DFT results

When triclinic SnFeF$_{6}$ (P-1, no. 2) is calculated with r2SCAN+U, the V/N is 13.8 Å³ per atom. Measurements on SnFeF6 (R-3) find a volume of 14.09 Å³/atom (diffraction). When tetragonal FeLiF$_{4}$ (I4$_{1}$md, no. 109) is calculated with PBE0, the V/N is 10.9 Å³ per atom. We ran r2SCAN+U on monoclinic Fe$_{5}$O$_{7}$ (Cm, no. 8) and found that its V/N is 9.8 Å³ per atom. When Mg2TaN3 (C2/c) is calculated with DFT-HSE06, the V/N is 10.3 Å³ per atom. When rhombohedral Cr$_{4}$B$_{6}$O$_{15}$ (R3, no. 146) is calculated with r2SCAN+U, the V/N is 10.6 Å³ per atom. When hexagonal VTa$_{2}$N$_{3}$ (P-62m, no. 189) is calculated with DFT-r2SCAN, the V/N is 10.1 Å³ per atom. We ran r2SCAN+rVV10 on rhombohedral Cr$_{3}$ScS$_{6}$ (R-3, no. 148) and found that its V/N is 18.1 Å³ per atom. When tetragonal CoLaBN (P4/nmm, no. 129) is calculated with DFT-PBE, the V/N is 12.9 Å³ per atom.